{"formula": "MoO6Sr3", "sg": "#14", "case": "substitutional selenium on the oxygen site (site 3 of 3), site fraction 1/24", "xc": "DD-PBE0", "computed widest DOS gap near the Fermi level EF [eV]": 3.680, "computed energy gap between occupied and unoccupied states [eV]": 3.680}
{"formula": "Li3O4Ru", "sg": "#13", "case": "neutral oxygen vacancy (next to 4 Li and 2 Ru), 32-atom simulation cell", "xc": "DFT-HSE06", "computed widest DOS gap near the Fermi level EF [eV]": 2.016, "computed energy gap between occupied and unoccupied states [eV]": 2.016, "net magnetic moment of the simulation cell (spin only) [μB]": 0.000, "maximum atom-resolved spin moment [μB]": 1.806}
{"formula": "Al4Ga2P3Sb3", "sg": "#115", "case": "substitutional indium on the gallium site, In doping level: 25%", "xc": "DFT-HSE06", "computed widest DOS gap near the Fermi level EF [eV]": 0.987, "computed energy gap between occupied and unoccupied states [eV]": 0.987}
{"formula": "PbVAsO6", "sg": "P312", "case": "neutral O vacancy, 27-atom cell", "xc": "AM05", "computed widest DOS gap near the Fermi level EF [eV]": 1.012, "computed energy gap between occupied and unoccupied states [eV]": 0.125}
{"formula": "thallium carbodiimide (Tl2CN2)", "sg": "#2", "case": "neutral thallium vacancy (site 2 of 3), 30-atom simulation cell", "xc": "DFT-HSE06", "computed widest DOS gap near the Fermi level EF [eV]": 2.392, "computed energy gap between occupied and unoccupied states [eV]": 0.000}
{"formula": "Mo3S3Se5W", "sg": "#1", "case": "neutral selenium-on-sulfur antisite (site 3 of 3), 24-atom simulation cell", "xc": "TASK", "computed widest DOS gap near the Fermi level EF [eV]": 1.291, "computed energy gap between occupied and unoccupied states [eV]": 1.291}
{"formula": "PtS8Se2Sn4", "sg": "#156", "xc": "DD-RSH-CAM", "computed widest DOS gap near the Fermi level EF [eV]": 1.072, "computed energy gap between occupied and unoccupied states [eV]": 1.072}
{"formula": "O4S3Y4", "sg": "#38", "case": "neutral yttrium vacancy (site 1 of 3), 33-atom simulation cell", "xc": "DD-r2SCANH", "remark": "doubtful: the moment doesn't fit the electron count, so bands are partly filled on this k-mesh", "computed widest DOS gap near the Fermi level EF [eV]": 1.693, "computed energy gap between occupied and unoccupied states [eV]": 0.000, "net magnetic moment of the simulation cell (spin only) [μB]": 2.25, "maximum atom-resolved spin moment [μB]": 0.586}
{"formula": "Cu2GeMgTe4", "sg": "#121", "case": "substitutional arsenic on the tellurium site, As doping level: 25%", "xc": "DFT-HSE06", "computed widest DOS gap near the Fermi level EF [eV]": 0.711, "computed energy gap between occupied and unoccupied states [eV]": 0.000}
{"formula": "CdGaInO4", "sg": "#8", "xc": "BEEF-vdW", "computed widest DOS gap near the Fermi level EF [eV]": 0.544, "computed energy gap between occupied and unoccupied states [eV]": 0.544}
{"formula": "CSi15", "sg": "#35", "xc": "sX-LDA", "computed widest DOS gap near the Fermi level EF [eV]": 0.616, "computed energy gap between occupied and unoccupied states [eV]": 0.616}
{"formula": "Pb2SSnTe2", "sg": "#164", "case": "substitutional nitrogen on the sulfur site, site fraction 1/4", "xc": "DFT-HSE06", "computed widest DOS gap near the Fermi level EF [eV]": 0.414, "computed energy gap between occupied and unoccupied states [eV]": 0.000}
{"formula": "O5Pb3Ti", "sg": "#4", "case": "substitutional silver on the lead site (site 2 of 3), Ag doping level: 16.7%", "xc": "DFT-PBEsol", "remark": "doubtful: it relaxed to a cell whose proportions differ from the given one's by over 8%", "computed widest DOS gap near the Fermi level EF [eV]": 1.327, "computed energy gap between occupied and unoccupied states [eV]": 0.155}
{"formula": "Ba2PI", "sg": "R-3m", "xc": "DFT-PBEsol", "computed widest DOS gap near the Fermi level EF [eV]": 1.127, "computed energy gap between occupied and unoccupied states [eV]": 1.127}
{"formula": "AlNaSe2", "sg": "#122", "case": "substitutional phosphorus on the selenium site, site fraction 1/16", "xc": "DFT-HSE06", "computed widest DOS gap near the Fermi level EF [eV]": 1.826, "computed energy gap between occupied and unoccupied states [eV]": 1.634, "net magnetic moment of the simulation cell (spin only) [μB]": 1, "maximum atom-resolved spin moment [μB]": 0.458}
{"formula": "As3B6PSb2", "sg": "#156", "case": "substitutional bismuth on the arsenic site (site 1 of 3), site fraction 1/12", "xc": "DFT-HSE06", "computed widest DOS gap near the Fermi level EF [eV]": 1.079, "computed energy gap between occupied and unoccupied states [eV]": 1.079}
{"formula": "Ge2Si", "sg": "#25", "case": "substitutional phosphorus on the silicon site (site 1 of 4), site fraction 1/16", "xc": "r2SCAN+rVV10", "computed widest DOS gap near the Fermi level EF [eV]": 0.351, "computed energy gap between occupied and unoccupied states [eV]": 0.000}
{"formula": "PbSSe2Sn2", "sg": "#139", "xc": "B3LYP+SOC", "computed widest DOS gap near the Fermi level EF [eV]": 0.363, "computed energy gap between occupied and unoccupied states [eV]": 0.363}
{"formula": "Ni2GeO4", "sg": "Fd-3m", "case": "Al substituting for Ni, 1 in 8", "xc": "HISS", "remark": "doubtful: the moment doesn't fit the electron count, so bands are partly filled on this k-mesh", "computed widest DOS gap near the Fermi level EF [eV]": 4.501, "computed energy gap between occupied and unoccupied states [eV]": 0.000, "net magnetic moment of the simulation cell (spin only) [μB]": 13.25, "maximum atom-resolved spin moment [μB]": 1.752}
{"formula": "As2In3P", "sg": "#186", "xc": "DFT-HSE06", "computed widest DOS gap near the Fermi level EF [eV]": 0.703, "computed energy gap between occupied and unoccupied states [eV]": 0.703, "measured": "As2In3P (alloy, F-43m): band gap = 0.7 eV (0 K, transmission edge and photoluminescence)"}
{"formula": "Ba2LaO6Ru", "sg": "#148", "case": "substitutional rubidium on the barium site, site fraction 1/6", "xc": "DFT-HSE06", "remark": "not the ground state", "computed widest DOS gap near the Fermi level EF [eV]": 0.773, "computed energy gap between occupied and unoccupied states [eV]": 0.318, "net magnetic moment of the simulation cell (spin only) [μB]": 8, "maximum atom-resolved spin moment [μB]": 2.186}
{"formula": "Ca4IrO6", "sg": "#167", "case": "substitutional gallium on the iridium site, site fraction 1/4", "xc": "B1WC", "remark": "doubtful: the cells may be in different spin or electronic states, so their differences needn't come from the stated change", "computed widest DOS gap near the Fermi level EF [eV]": 2.968}
{"formula": "Ag2MgSe4Sn", "sg": "#82", "case": "substitutional lead on the tin site, site fraction 1/4", "xc": "TASK", "computed widest DOS gap near the Fermi level EF [eV]": 1.225, "computed energy gap between occupied and unoccupied states [eV]": 0.657}
{"formula": "CsCu2Cl2I", "sg": "P21/m", "case": "neutral Cl interstitial, 24-atom cell", "xc": "DFT-PBEsol", "computed widest DOS gap near the Fermi level EF [eV]": 1.886, "computed energy gap between occupied and unoccupied states [eV]": 0.000}
{"formula": "Cl4CrLi2", "sg": "#15", "case": "neutral chromium self-interstitial, 28-atom simulation cell", "xc": "DFT-PBEsol", "remark": "not the ground state", "computed widest DOS gap near the Fermi level EF [eV]": 0.283, "computed energy gap between occupied and unoccupied states [eV]": 0.000}
{"formula": "barium trisulfide (BaS3)", "sg": "#41", "case": "substitutional selenium on the sulfur site (5-fold site), site fraction 1/24", "xc": "B3PW91", "computed widest DOS gap near the Fermi level EF [eV]": 2.539, "computed energy gap between occupied and unoccupied states [eV]": 2.539, "measured": "BaS3 (P-421m): band gap = 2.6 eV (film, 295 K, optical transmission)"}
{"formula": "manganese gallium selenide (MnGa2Se4)", "sg": "#82", "xc": "DFT-PBEsol", "computed widest DOS gap near the Fermi level EF [eV]": 0.627, "computed energy gap between occupied and unoccupied states [eV]": 0.627, "measured": "band gap = 2.67 eV (defective chalcopyrite, single crystal, 0 K, temperature-dependent optical absorption)"}
{"formula": "BaSrMnO4", "sg": "I4mm", "xc": "DFT-PBEsol", "computed widest DOS gap near the Fermi level EF [eV]": 0.439, "computed energy gap between occupied and unoccupied states [eV]": 0.439}
{"formula": "zirconium germanate (ZrGeO4)", "sg": "#15", "case": "substitutional tantalum on the zirconium site, site fraction 1/4", "xc": "DFT-HSE06", "computed widest DOS gap near the Fermi level EF [eV]": 3.692, "computed energy gap between occupied and unoccupied states [eV]": 1.826, "net magnetic moment of the simulation cell (spin only) [μB]": 1, "maximum atom-resolved spin moment [μB]": 0.769}
{"formula": "Br2Cl4Rb2Ti", "sg": "#139", "xc": "DFT-HSE06", "computed widest DOS gap near the Fermi level EF [eV]": 3.113, "computed energy gap between occupied and unoccupied states [eV]": 3.113}
{"formula": "lithium zinc germanate (Li2ZnGeO4)", "sg": "#31", "case": "neutral germanium vacancy, 32-atom simulation cell", "xc": "DFT-HSE06", "remark": "doubtful", "computed widest DOS gap near the Fermi level EF [eV]": 2.538}
{"formula": "F5KN2O2S", "sg": "#11", "case": "substitutional phosphorus on the nitrogen site (2-fold site), site fraction 1/8", "xc": "r2SCAN+D4", "computed widest DOS gap near the Fermi level EF [eV]": 2.591, "computed energy gap between occupied and unoccupied states [eV]": 2.591}